First-principles data

r2SCAN+rVV10 predicts that the (116) facet of beryllium tin antimonide (BeSnSb2) [I-42d] has a surface energy of 0.80 J/m^2.
r²SCAN gives the Ca3Ni6SiB2(0001) surface [R-3m] (remark: on (0001), S nearest to Ca, H to Si) a dissociation barrier of adsorbed H2S (r2SCAN) of 0.00 eV and an ETS(H2S dissociation, r²SCAN) of -0.596 eV.
r2SCAN+rVV10 predicts that HfGeS [P4/nmm] has a formation energy from the elements of -1.23 eV per atom.
r2SCAN+U predicts that potassium chromium fluoride (KCrF6) [R-3] has a D_calc of 3.10 g/cm³ and an energy relative to competing phases of -43 meV per atom.
HSE06 predicts that calcium zinc nitride (CaZn2N2) [P-3m1] has a computed minimum direct energy gap of 1.95 eV. Experimentally, it has a band gap of 1.9 eV (crystalline CaZn2N2, powder, 300 K, optical absorption).
r2SCAN+rVV10, against HSE06's band edges predicts that the point defect Co_i in AgCuInGaTe4 [I-4] has a depth of the donor charge transition level from the CBM of 0.36 eV and an ionisation energy of the defect's deepest level with respect to the closer band edge of 0.36 eV.
r²SCAN predicts that strontium magnesium chromium oxide (Sr7Mg16CrO24) [Cm] (remark: the magnetic order is undecided) has a net magnetic moment μ of 0.08 μ_B/atom.
r²SCAN predicts that the (210) facet of hafnium zirconium titanium silicide (HfZr4TiSi4) [P4/m] has a surface energy of 2.25 J/m^2.
HSE06 gives strontium niobium oxide (SrNb2O4) [Pbcm] a computed VBM–CBM gap of 1.89 eV.
r2SCAN+rVV10 gives intermetallic Th4PdAg [I422] a bulk modulus B0 of 84 GPa.
r²SCAN gives erbium rhodium germanide (ErRh3Ge7) [R-3c] a V/N of 16.7 Å^3/atom.
r2SCAN+rVV10 predicts that barium titanium oxide (Ba3TiO5) [I4/mcm] has a G of 41 GPa and an E-modulus of 104 GPa.
RPBE gives the intermetallic Mg2Ag3(110) surface [I4/mmm] a RPBE ΔE_ads(*H) of 0.14 eV.
r2SCAN+rVV10 predicts that the (11-1) surface of Zn3Al2Te6 [C2] has a surface energy of 0.53 J/m^2.
r²SCAN predicts that the Pd2P2O7(100) surface [C2/c] (remark: may be polar) has a surface energy of 1.41 J/m^2.
HSE06 predicts that lanthanum magnesium aluminum oxide (LaMgAl3O7) [Cmm2] has a computed minimum direct energy gap of 5.69 eV.